Measurements on SrGe (Cmcm) find a volume of 28.46 Å³/atom (diffraction). According to optB88-vdW, strontium monogermanide (SrGe) (space group P21/m) has a cell volume per atom of 29.9 Å^3/atom.
According to WC, CsNaHgS2 (space group I-4m2) has a cell volume per atom of 27.1 Å^3/atom.
According to PET-OMAD-S+D3(BJ) (machine-learned potential), RbAlPH (space group P63mc) has a cell volume per atom of 20.4 Å^3/atom.
According to r2SCAN meta-GGA, CsBrF2 (space group R-3m) (+1.5% biaxial strain in the (0001) plane) has a cell volume per atom of 24.2 Å^3/atom.
According to PET-OMat-S (machine-learned potential), In2SeBr6 (space group I4/m) has a cell volume per atom of 33.3 Å^3/atom.
At the MACE-MPA-0 (machine-learned potential) level, ordered Si2.5Ge1.5C (space group R3m) (at 4 GPa) (remark: doubtful: it relaxed to a cell whose proportions differ from the given one's by over 8%) shows a cell volume per atom of 15.8 Å^3/atom.
According to DFT (PBEsol), stannite-type Cu2ZnGeTe4 has a cell volume per atom of 26.6 Å^3/atom.
According to DFT (PBEsol), ordered Ge0.75Si0.25 (space group P-4m2) (-1.5% uniaxial strain along [001]) has a cell volume per atom of 21.8 Å^3/atom.
According to LC-ωPBE, LiInGeF6 (space group P312) has a cell volume per atom of 15.9 Å^3/atom.
At the PET-OMat-S (machine-learned potential) level, LaPtCu4 (space group F-43m) shows a cell volume per atom of 15.6 Å^3/atom.
According to r2SCAN meta-GGA, Sn3Ge2C (space group I-4m2) (-1% uniaxial strain along [001]) has a cell volume per atom of 24.0 Å^3/atom.
At the r2SCAN meta-GGA level, InGa4N5 (space group R3m) shows a cell volume per atom of 12.2 Å^3/atom.
As measured, HfSi (Pnma) at ambient pressure has a volume of 16.97 Å³/atom (diffraction). According to DFT (PBEsol), FeB-type hafnium monosilicide (space group Pnma) (at 5 GPa) has a cell volume per atom of 16.2 Å^3/atom.
In the lab, Sr2ZnN2 (I4/mmm) shows a volume of 19.24 Å³/atom (diffraction). According to r2SCAN meta-GGA, Sr2ZnN2 (space group C2/m) has a cell volume per atom of 19.1 Å^3/atom.
At the DFT (PBEsol) level, Cd3SnSe4 (space group I-42m) (-1% uniaxial strain along [100]) shows a cell volume per atom of 30.2 Å^3/atom.
At the rSCAN level, Mg2TiSn (space group P4/mmm) shows a cell volume per atom of 19.7 Å^3/atom.
At the MS-B86bl level, SrCaHgGe (space group I-4m2) shows a cell volume per atom of 28.1 Å^3/atom.
At the PET-MAD-S 1.6 (machine-learned potential) level, Ra3SrO4 (space group Cmmm) shows a cell volume per atom of 21.8 Å^3/atom.
At the TM level, ordered TiTa0.5Nb1.5 (space group Cmmm) shows a cell volume per atom of 17.5 Å^3/atom.
According to DFT (PBEsol), LuSc3Ti2Co6 (space group Cm) has a cell volume per atom of 14.3 Å^3/atom.
According to r2SCAN+D3(BJ), Ca3Mg (space group P-6m2) has a cell volume per atom of 37.5 Å^3/atom.
According to N12, ordered NaBeP0.5As0.5 (space group P-6m2) has a cell volume per atom of 17.3 Å^3/atom.
According to WC, NaBaHgBi (space group F-43m) has a cell volume per atom of 32.2 Å^3/atom.
Experiment gives unstrained SiS2 (I-42d) a volume of 21.34 Å³/atom (diffraction). At the r2SCAN+D3(BJ) level, CdI2-type silicon disulfide (space group P-3m1) (+2.25% uniaxial strain along [11-20]) shows a cell volume per atom of 18.3 Å^3/atom.
At the DFT (PBEsol) level, Pb2HfZrO6 (space group P1) (at 1.5 GPa) shows a cell volume per atom of 14.0 Å^3/atom.
At the HSE06+D3(BJ) level, ordered SnS1.5Te0.5 (space group P-3m1) shows a cell volume per atom of 24.0 Å^3/atom.
At the r2SCAN meta-GGA level, In2Ti2O7 (space group C2/m) shows a cell volume per atom of 13.7 Å^3/atom.
According to r2SCAN meta-GGA, Sc3Zr (space group P4/mmm) has a cell volume per atom of 24.5 Å^3/atom.
At the DFT (PBEsol) level, Sr3SSe2 (space group P-3m1) (+0.5% uniaxial strain along [1-100]) shows a cell volume per atom of 28.7 Å^3/atom.
According to rev-vdW-DF2, Ba2CuZn (space group R3m) (at 3 GPa) has a cell volume per atom of 30.5 Å^3/atom.
At the r2SCAN+SOC level, WTaNbAl9 (space group Fmm2) shows a cell volume per atom of 15.4 Å^3/atom.
At the r2SCAN meta-GGA level, MgZnPbSnS4 (space group P2/m) shows a cell volume per atom of 21.2 Å^3/atom.